First-principles data

r²SCAN run on TiTa3C4 [R-3m] finished: lattice constant a = 3.136 Å, c-axis lattice parameter = 30.67 Å, density ρ = 12.18 g/cm^3, nearest-neighbor distance averaged over all atoms = 2.213 Å, minimum interatomic distance = 2.200 Å
r²SCAN run on pyrite-type PdN2 [Pa-3], Rh substituting for Pd, 1 in 8 finished: lattice constant a = 4.906 Å, average nearest-neighbor distance at the 6-coordinate dopant site = 2.105 Å, relative variation of the volume per atom = -7.095 %
r²SCAN run on ordered Cd0.2Zn0.8Se0.4Te0.6 [Cm], P_{Te} defect (next to 3 Cd and 1 Zn), 1 in 9 finished: lattice constant a = 7.281 Å, cell parameter along the b axis = 4.219 Å, c-axis lattice parameter = 17.56 Å, average nearest-neighbor distance at the 4-coordinate dopant site = 2.442 Å, relative variation of the volume per atom = -2.459 %
r²SCAN run on Cu3Ni2Mg [P6/mmm], Li_{Mg} defect, 1 in 6 finished: lattice constant a = 4.734 Å, c-axis lattice parameter = 4.017 Å, average nearest-neighbor distance at the 6-coordinate dopant site = 2.759 Å, relative variation of the volume per atom = -0.145 %
r²SCAN run on luzonite Cu3AsS4, Al_{Cu} defect (site 1 of 2), 1 in 12 finished: lattice constant a = 5.311 Å, c-axis lattice parameter = 10.55 Å, average nearest-neighbor distance at the 4-coordinate dopant site = 2.245 Å, relative variation of the volume per atom = 2.631 %
r²SCAN run on Ga2NAs [Cm] finished: lattice constant a = 13.18 Å, cell parameter along the b axis = 3.603 Å, c-axis lattice parameter = 6.221 Å
r²SCAN run on hexagonal pentavanadium trisilicide, Cr_{V} defect (8-fold site), 1 in 20 finished: lattice constant a = 7.073 Å, c-axis lattice parameter = 4.784 Å, average nearest-neighbor distance at the 8-coordinate dopant site = 2.427 Å, relative variation of the volume per atom = -0.654 %
r²SCAN run on MoNbTi [P3m1], Ta_{Mo} defect, 1 in 9 finished: lattice constant a = 4.516 Å, c-axis lattice parameter = 2.852 Å, average nearest-neighbor distance at the 8-coordinate dopant site = 2.818 Å, relative variation of the volume per atom = 0.636 %
r²SCAN run on Zn5MgS4Se2 [Cm] finished: lattice constant a = 20.29 Å, cell parameter along the b axis = 3.905 Å, c-axis lattice parameter = 6.403 Å
r²SCAN run on Y4SiSb2 [I-42d], Ti_{Y} defect, 1 in 16 finished: lattice constant a = 8.952 Å, c-axis lattice parameter = 9.223 Å, average nearest-neighbor distance at the 9-coordinate dopant site = 3.202 Å, relative variation of the volume per atom = -1.053 %
r²SCAN run on SnSi2Ge3 [Pmm2] finished: lattice constant a = 4.049 Å, cell parameter along the b axis = 4.064 Å, c-axis lattice parameter = 17.27 Å
r²SCAN run on Zr2MgN3 [Pnma], Zn_{Mg} defect, 1 in 8 finished: lattice constant a = 6.401 Å, cell parameter along the b axis = 4.529 Å, c-axis lattice parameter = 9.582 Å, average nearest-neighbor distance at the 6-coordinate dopant site = 2.292 Å, relative variation of the volume per atom = 0.019 %
r²SCAN run on TiTa5Al2C4 [P3m1] finished: lattice constant a = 3.097 Å, c-axis lattice parameter = 19.00 Å
r²SCAN run on Pd3B [Pnma], Au substituting for Pd (14-fold site), 1 in 24 finished: lattice constant a = 5.488 Å, cell parameter along the b axis = 7.652 Å, c-axis lattice parameter = 4.874 Å, average nearest-neighbor distance at the 2-coordinate dopant site = 2.269 Å, relative variation of the volume per atom = 0.642 %
r²SCAN run on AlNiRuNb [F-43m] finished: lattice constant a = 6.080 Å, density ρ = 8.266 g/cm^3, nearest-neighbor distance averaged over all atoms = 2.633 Å, minimum interatomic distance = 2.633 Å
GGA-PBEsol run on Cu3Ni3Co4 [P3m1], Pt_{Ni} defect (site 1 of 3), 16.7% Pt finished: lattice constant a = 2.506 Å, c-axis lattice parameter = 20.31 Å, average nearest-neighbor distance at the 12-coordinate dopant site = 2.586 Å, relative variation of the volume per atom = 3.418 %
r²SCAN run on BiCa4Te2Br [I4/mmm], I_{Te} defect, 1 in 10 finished: lattice constant a = 6.336 Å, c-axis lattice parameter = 12.85 Å, average nearest-neighbor distance at the 6-coordinate dopant site = 3.309 Å, relative variation of the volume per atom = -0.187 %
r²SCAN+D3(BJ) run on Ga11GeSe6S6 [P31m], close pair finished: lattice constant a = 6.374 Å, c-axis lattice parameter = 31.82 Å, closest separation of the Ge atom pair = 2.843 Å
r²SCAN+rVV10 run on alpha-molybdenum ditelluride, Lu_{Mo} defect, 1 in 8 finished: lattice constant a = 3.593 Å, c-axis lattice parameter = 14.10 Å, average nearest-neighbor distance at the 6-coordinate dopant site = 2.881 Å, relative variation of the volume per atom = 2.284 %
r²SCAN run on Ag2ZnSnS4 [I-42m], Lu substituting for Ag, 1 in 8 finished: lattice constant a = 5.592 Å, c-axis lattice parameter = 12.06 Å, average nearest-neighbor distance at the 4-coordinate dopant site = 2.557 Å, relative variation of the volume per atom = 2.812 %
r²SCAN run on Rh4Ru [R-3m] finished: lattice constant a = 2.682 Å, c-axis lattice parameter = 32.91 Å, density ρ = 12.45 g/cm^3, nearest-neighbor distance averaged over all atoms = 2.667 Å, minimum interatomic distance = 2.659 Å
r²SCAN run on AlFe8Nb2Ta [P3m1] finished: lattice constant a = 4.843 Å, c-axis lattice parameter = 7.867 Å
HSE run on lead zirconate [Amm2] finished: lattice constant a = 4.131 Å, cell parameter along the b axis = 5.879 Å, c-axis lattice parameter = 6.012 Å, density ρ = 7.879 g/cm^3, nearest-neighbor distance averaged over all atoms = 2.094 Å, Pb–neighbour distance averaged over the 5 closest atoms = 2.582 Å [measured: a = 4.134, b = 5.89, c = 5.897 Å (diffraction, on the paper's own axes); PbZrO3 (Pbam): density = 8.3 g/cm³]
r²SCAN run on CuAgIrY3Mg3 [P3] finished: lattice constant a = 7.528 Å, c-axis lattice parameter = 4.006 Å
GGA-PBEsol run on Sr4Cu2Al3 [C2/m] finished: lattice constant a = 16.70 Å, cell parameter along the b axis = 4.009 Å, c-axis lattice parameter = 7.723 Å, density ρ = 3.787 g/cm^3, nearest-neighbor distance averaged over all atoms = 2.823 Å, angle between the a and c axes of the conventional cell = 108.7 deg
r²SCAN run on In2Pt3 [P63/mmc], Ge_{Pt} defect, 1 in 24 finished: lattice constant a = 5.606 Å, c-axis lattice parameter = 14.12 Å, average nearest-neighbor distance at the 11-coordinate dopant site = 2.987 Å, relative variation of the volume per atom = 1.829 %
r²SCAN run on SnCdAg2SSe3 [Cm], Fe_{Sn} defect, 1 in 4 finished: lattice constant a = 8.264 Å, cell parameter along the b axis = 8.386 Å, c-axis lattice parameter = 7.370 Å, average nearest-neighbor distance at the 4-coordinate dopant site = 2.353 Å, relative variation of the volume per atom = -2.232 %
r²SCAN run on Al2In4N5As [Cm], Ga_{Al} defect (4-fold site), 1 in 6 finished: lattice constant a = 13.39 Å, cell parameter along the b axis = 3.442 Å, c-axis lattice parameter = 8.351 Å, average nearest-neighbor distance at the 4-coordinate dopant site = 1.992 Å, relative variation of the volume per atom = 0.512 %
r²SCAN run on ordered Cs0.5Rb0.5CdSb [P-3m1], Ge_{Sb} defect, 1 in 8 finished: lattice constant a = 4.831 Å, c-axis lattice parameter = 11.48 Å, average nearest-neighbor distance at the 3-coordinate dopant site = 2.652 Å, relative variation of the volume per atom = -1.213 %
r²SCAN run on NiRh7 [Immm] finished: lattice constant a = 5.345 Å, cell parameter along the b axis = 5.338 Å, c-axis lattice parameter = 7.546 Å, density ρ = 12.02 g/cm^3, nearest-neighbor distance averaged over all atoms = 2.669 Å, Ni–neighbour distance averaged over the 12 closest atoms = 2.670 Å
r²SCAN run on TaLi2O3 [Fddd] finished: lattice constant a = 6.142 Å, cell parameter along the b axis = 8.515 Å, c-axis lattice parameter = 17.51 Å
GGA-PBEsol run on VTi2O6 [P42/mnm] finished: lattice constant a = 4.574 Å, c-axis lattice parameter = 8.696 Å